First-principles data

## Ca₂Co₄B₄ON [Cmmm], -2.4% strain applied along the [100] axis
DFT (r2SCAN) results
N(E) within ~0.4 eV of EF: 0.480 states/eV per atom
elastic strain energy: 6.329 meV per atom
uniaxial normal stress (compression negative): -8.604 GPa

## Pb₂CGe [P3m1]
PBEsol+D3(BJ) results
N(E) within ~0.4 eV of EF: 0.321 states/eV per atom

## K3MgCoBiO6 [C2]
DFT (LDA) results
N(E) within ~0.4 eV of EF: 0.307 states/eV per atom
spin polarization near EF: -95.37 %
maximum atom-resolved spin moment: 2.651 μ_B

## Co₅Si [Amm2]
HISS results
remark: doubtful: the cell isn't fully relaxed
N(E) within ~0.4 eV of EF: 0.257 states/eV per atom
spin polarization near EF: -23.88 %
maximum atom-resolved spin moment: 2.005 μ_B

## Sr₂PdPtP₂ [Pc]
r2SCAN+D3(BJ)-ATM results
N(E) within ~0.4 eV of EF: 0.406 states/eV per atom

## SiC2As4 [Pn-3m]
DFT-PBEsol results
N(E) within ~0.4 eV of EF: 0.764 states/eV per atom

## Si₄Ge₃C [Cm]
DFT-PBEsol results
N(E) within ~0.4 eV of EF: 0.102 states/eV per atom
highest phonon frequency at q = 0 for the cell used in the calculation: 712.8 1/cm
SiGe–SiC mixing energy (C2/m endmembers as reference): 149.1 meV per atom

## Sr3CaMg6Ga2 [R3m]
DFT-PBEsol results
N(E) within ~0.4 eV of EF: 0.664 states/eV per atom
G_Hill: 19.53 GPa
Young's modulus (Voigt–Reuss–Hill average): 48.53 GPa
highest phonon frequency at q = 0 for the cell used in the calculation: 281.2 1/cm
Ca₂Mg₃Ga–Sr₂Mg₃Ga mixing energy (R3̄m endmembers as reference): 2.404 meV per atom
νH: 0.242

## Ta₇NbPt₄ [I4mm]
r2SCAN+SOC results
N(E) within ~0.4 eV of EF: 0.750 states/eV per atom
Nb₂Pt–Ta₂Pt mixing energy (P4/nmm endmembers as reference): -4.726 meV per atom

## Hf3Rh3Ni2B [P-62m]
WC results
N(E) within ~0.4 eV of EF: 0.468 states/eV per atom

## Ca₄Cu₄SbAs₃ [I4mm]
DFT (LDA) results
N(E) within ~0.4 eV of EF: 0.139 states/eV per atom

## V₈NiPd₂Pt [C2/m]
DFT-PBEsol results
N(E) within ~0.4 eV of EF: 1.032 states/eV per atom
G_Hill: 59.57 GPa
Young's modulus (Voigt–Reuss–Hill average): 164.0 GPa
highest phonon frequency at q = 0 for the cell used in the calculation: 310.9 1/cm
V₄NiPd–V₄PdPt mixing energy (Cmmm endmembers as reference): 5.473 meV per atom
νH: 0.376

## Sc₄AlGa₃ [Cm]
DFT (r2SCAN) results
N(E) within ~0.4 eV of EF: 0.806 states/eV per atom
highest phonon frequency at q = 0 for the cell used in the calculation: 345.7 1/cm

## V₂Pd₈NiRu [C2/m], +2.4% strain applied along the [010] axis
DFT-PBEsol results
N(E) within ~0.4 eV of EF: 1.097 states/eV per atom
elastic strain energy: 4.780 meV per atom
uniaxial normal stress (compression negative): 4.456 GPa

## Ag₂P [Fm3̄m]
r2SCAN+SOC results
N(E) within ~0.4 eV of EF: 0.428 states/eV per atom

## Sr₄Mn₄SnGe₃ [I4mm]
DFT-PBEsol results
remark: not the ground state
N(E) within ~0.4 eV of EF: 0.858 states/eV per atom
spin polarization near EF: -11.33 %
G_Hill: 23.90 GPa
Young's modulus (Voigt–Reuss–Hill average): 59.24 GPa
highest phonon frequency at q = 0 for the cell used in the calculation: 223.6 1/cm
maximum atom-resolved spin moment: 3.285 μ_B

## Sn₂STe₃ [P3̄m1]
rVV10 results
N(E) within ~0.4 eV of EF: 0.636 states/eV per atom

## TiCo₂Sn [I4/mmm]
DFT (r2SCAN) results
N(E) within ~0.4 eV of EF: 0.249 states/eV per atom
spin polarization near EF: 73.57 %
highest phonon frequency at q = 0 for the cell used in the calculation: 271.2 1/cm
maximum atom-resolved spin moment: 1.242 μ_B
experiment: TiCo2Sn (Fm-3m): ordered moment 1.03 μB (for Co, Moment per Co)

## In₂Sn₂BiSb [P4̄m2]
SOGGA results
N(E) within ~0.4 eV of EF: 0.473 states/eV per atom

## Sc₂InP [C2/m]
DFT (LDA) results
N(E) within ~0.4 eV of EF: 0.559 states/eV per atom

## La3LuLi4O4 [I4mm], on the lattice of La3LuAg4O4
DFT-PBEsol results
N(E) within ~0.4 eV of EF: 0.469 states/eV per atom

## In₃GaAsN₂Sb [Cm]
hybrid DFT (HSE06) results
N(E) within ~0.4 eV of EF: 0.117 states/eV per atom

## CoPt₂Cu₃ [Cmcm]
HSE12 results
N(E) within ~0.4 eV of EF: 0.298 states/eV per atom
spin polarization near EF: -2.86 %
maximum atom-resolved spin moment: 2.479 μ_B

## Ta₂Nb₇ [C2/m]
DFT (LDA) results
N(E) within ~0.4 eV of EF: 1.420 states/eV per atom

## Al₄N₂PAs [Pmm2]
DFT-PBEsol results
N(E) within ~0.4 eV of EF: 0.141 states/eV per atom
highest phonon frequency at q = 0 for the cell used in the calculation: 575.0 1/cm

## CdPbBi₂ [I4̄2d]
DFT (r2SCAN) results
N(E) within ~0.4 eV of EF: 0.230 states/eV per atom
highest phonon frequency at q = 0 for the cell used in the calculation: 129.0 1/cm

## HfTiNbPd [Cmm2]
optB86b-vdW results
N(E) within ~0.4 eV of EF: 0.991 states/eV per atom

## Ti₁₀CdIn [C2/m], -1% strain applied along the [100] axis
optPBE-vdW results
N(E) within ~0.4 eV of EF: 1.390 states/eV per atom
elastic strain energy: 0.422 meV per atom
uniaxial normal stress (compression negative): -0.511 GPa

## Pt₆SiGe₃ [C2/m]
r2SCAN-L results
N(E) within ~0.4 eV of EF: 0.355 states/eV per atom

## V₃Ag₂ [Fmmm]
DFT (r2SCAN) results
N(E) within ~0.4 eV of EF: 0.774 states/eV per atom

## Zr₂TeSe [Imma]
optB88-vdW results
N(E) within ~0.4 eV of EF: 0.631 states/eV per atom
ZrSe–ZrTe mixing energy (P4/nmm endmembers as reference): 19.82 meV per atom

## WHfSe₃Te [P3m1], lattice fixed to that of WTiSe₃Te
DFT (LDA) results
N(E) within ~0.4 eV of EF: 0.393 states/eV per atom